First-principles data

Within r²SCAN, an isolated Cu solute atom in C15 TaCo<sub>2</sub> is found to have a heat of solution of Cu of 0.09 eV, a heat of solution of Cu at saturation of 0.09 eV, a change of volume by one atom of Cu of -5.0 Å³ and an excess of the heat at saturation over that from the element of 0.00 eV.

orthorhombic Be<sub>2</sub>SnSiP<sub>4</sub> (#31) was studied in r²SCAN+rVV10, where its formation energy equals -0.36 eV per atom.

Within r²SCAN, the neutral oxygen vacancy in rhombohedral Ca<sub>2</sub>AlNbO<sub>6</sub> (#146) (μ_O at the O-rich limit) is found to have a formation energy of 6.51 eV.

cubic FeCo(111) (#227) was studied in r²SCAN, where its work function equals 4.05 eV.

The (201) surface of PtAlSi (Cmce) was studied in r²SCAN, where its surface energy equals 1.54 J/m².

In the lab, SnTe (Fm-3m) shows a volume of 31.45 Å³/atom (diffraction). SnTe (Pnma) was studied in vdW-DF3-opt2, where its volume equals 31.9 Å³ per atom.

rhombohedral Na<sub>6</sub>Ba<sub>2</sub>SrTe<sub>6</sub> (#148) was studied in GGA-PBEsol, where its bulk modulus equals 26 GPa.

tetragonal FeNi<sub>6</sub>Si (#123) was studied in r²SCAN, where its shear modulus equals 108 GPa and its Young's modulus equals 280 GPa.